Simulation summary

Compound  Space group  System  Theory  Remark  Result  experimental value
CuPt-ordered Ga₀.₅Al₀.₅As  R3m, no. 160  -2.25% uniaxial strain along [0001]  GFN1-xTB (tight binding)  -  lowest Γ-point phonon frequency excluding acoustic modes (imaginary reported as negative) 40.03 cm^-1  -
Ba₂O₆SnZr  P4/mmm, no. 123  +1% uniaxial strain along [110]  DFT (PBE)  -  calculated lowest direct band-gap energy E_dir 3.567 eV  unstrained BaZr0.5Sn0.5O3 (alloy, Pm-3m): band gap = 4.2 eV (UV-vis diffuse reflectance at room temperature)
HfO₂S₃SeZr  -  two-dimensional crystal, +1% biaxial strain in its plane  HSEsol  doubtful  EA 3.64 eV  -
ordered NbAs₀.₅P₀.₅  Imm2, no. 44  +1.6% biaxial strain in the (001) plane  MACE-MPA-0 (machine-learned potential)  -  E_strain 8.819 meV per atom; mean in-plane normal stress in the tension-positive convention 5.186 GPa  -
AsGaInN  P3m1, no. 156  -  DFT (PBEsol)  without LO-TO splitting  top zone-centre optical mode 538 cm^-1  -
GaLiS₂  P3m1, no. 156  -  MACE-MPA-0 (machine-learned potential)  -  volume 20.7 Å^3/atom  GaLiS2 (Pna21): volume = 20.01 Å³/atom (diffraction)
Rb2CdHfS4  P-6m2  on the lattice of Rb2CdHfSe4  DFT (PBE)  -  calculated band gap 0.00 eV  -
O₅SbTa  Pm, no. 6  -  GLLB-SC  -  average electron effective mass 0.53 m0  -
AgIn  P6̄m2, no. 187  +1.5% biaxial strain in the (0001) plane  PET-OMat-S (machine-learned potential)  -  E_strain 4.043 meV per atom; mean in-plane normal stress in the tension-positive convention 1.788 GPa  -
Sb2SeTe2  -  sheet  DFT (PBEsol)  -  calculated band gap 0.59 eV  -
Ti4In2CN  P-3m1  -1.5% uniaxial strain along [11-20]  DFT (PBEsol)  -  lattice constant a 3.090 Å; length of lattice vector c 13.93 Å; density 6.509 g cm⁻³; mean nearest-neighbour distance 2.302 Å; distance from indium to the closest atom in its first coordination shell 2.969 Å; first-shell In bond distance (max.) 3.090 Å  -
Fe₂Si₂Zr  I4/mmm, no. 139  -  LAK  -  calculated band gap 0.00 eV  -
CHf₂S₂  I4/mmm, no. 139  -  PBE+D3(BJ)  -  bulk modulus K 63 GPa  -
CoFe₂Pt  Pmm2, no. 25  -  EAM (force field)  doubtful: it relaxed to a cell whose proportions differ from the given one's by over 8%  bulk modulus K 229 GPa  -
FeSi  P6₃/mmc, no. 194  started as NiAs type  SevenNet-l3i5 (machine-learned potential)  -  bulk modulus K 225 GPa  FeSi (B20, P213): bulk modulus = 176 GPa (single crystal, single-crystal X-ray diffraction)
Cd₅S₂Se₂Te  I4̄m2, no. 119  -  HSE03  -  calculated band gap 1.17 eV  -
MoPd2NiGe2  P-4m2  -2.4% biaxial strain in the (100) plane  r2SCAN meta-GGA  -  mean in-plane normal stress in the tension-positive convention -3.203 GPa  -
N₄ScTi₃  Pm3̄m, no. 221  -  GFN1-xTB (tight binding)  -  G_Hill 84.56 GPa; aggregate Young's modulus Y (VRH) 218.5 GPa; stiffness matrix element C11 291.7 GPa; stiffness matrix element C12 117.0 GPa; stiffness matrix element C44 82.75 GPa; Poisson's ratio (Voigt–Reuss–Hill average) 0.292  -
MoSSe  P6̄m2, no. 187  +1.5% biaxial strain in the (0001) plane  HSE06@PBE  -  calculated lowest direct band-gap energy E_dir 1.851 eV  -
NbO₄Y  Imm2, no. 44  -  DFT (PBEsol)  doubtful: it includes the strain energy of another functional's geometry  formation enthalpy -3.08 eV/atom  -
HfInMnNi₂  P4₂/mnm, no. 136  -  DFT (PBE)  -  formation enthalpy -0.19 eV/atom  -
Cl₆CuLi₅  C2/m, no. 12  -  PET-MAD-S 1.6 (machine-learned potential)  without LO-TO splitting  top zone-centre optical mode 386 cm^-1  -
GaAl3O6  R-3  -1% biaxial strain in the (0001) plane  DFT (PBEsol)  -  lattice constant a 4.799 Å; length of lattice vector c 13.98 Å; density 4.408 g cm⁻³; mean nearest-neighbour distance 1.855 Å; distance from aluminum to the closest atom in its first coordination shell 1.832 Å; first-shell Al bond distance (max.) 1.997 Å  -
AlCoCu₂  P3m1, no. 156  -  PET-OMat-S (machine-learned potential)  -  volume 12.3 Å^3/atom  -